DFT results

Mg2TaN3 in C2/c by HSE06 -> calculated maximum gap around the Fermi energy 2.690 eV, calculated HOMO-LUMO energy gap ΔEHL 2.690 eV
half-Heusler TiPtGe in F-43m, vanadium replacing Ge, 12.5% V-doped by PBEsol+DMFT -> largest long-lived d-shell local moment in the paramagnetic state 1.436 μ_B, maximum instantaneous local moment of a d shell 2.251 μ_B
double perovskite LiLa2ReO6, V_O^{0} center (site 2 of 3), 40-atom simulation cell, with respect to the elemental phases by PBEsol -> formation energy 5.20 eV
Ti4Ni3 in R-3, Hf_Ti center (site 1 of 3), 1 out of 16 by PBEsol -> electronic density of states near the Fermi level (within about 0.4 eV) 1.299 states/eV per atom
Pd4Se5S3 in R3 by TPSS -> electronic density of states near the Fermi level (within about 0.4 eV) 0.590 states/eV per atom
Ta6TiC7 in R-3m by r2SCAN -> unit-cell parameter a 3.145 Å, lattice parameter c 53.83 Å
Ta2W in P-3m1, (10-10) facet, 7.9 Å thick film by PBEsol -> electronic density of states near the Fermi level (within about 0.2 eV) 1.194 states/eV per atom
Fe3GaSn2 in P6/mmm, Sn_Ga^{0} center, simulation box of 36 atoms by r2SCAN (remark: doubtful) -> total spin magnetic moment of the cell 0.112 μ_B, maximum atom-resolved spin moment 2.510 μ_B
CsF2, film with its surfaces parallel to the (001) planes, ≈11 Å thick, F → Br substitution at the outermost F sites by r2SCAN -> work function φ 5.86 eV
PdAu3 in P63/mmc by PBEsol -> heat of formation -0.07 eV per atom; vs experiment: PdAu3 (alloy, Fm-3m): formation enthalpy = -32 kJ/mol (298 K, direct reaction calorimetry)
NbS in P3m1, In_Nb center, 1 out of 18 by PBEsol -> substitution energy E_sub 3.31 eV
La2AgSn2, film with its surfaces parallel to the (100) planes, roughly 8 angstroms thick, using the ordered phase's crystallographic axes, outermost lanthanum atoms replaced by yttrium by PBEsol -> mean nearest-neighbour distance 3.014 Å, z_max − z_min of the atomic positions 6.210 Å, nearest-neighbor distance between a substituted site and the rest of the film 3.113 Å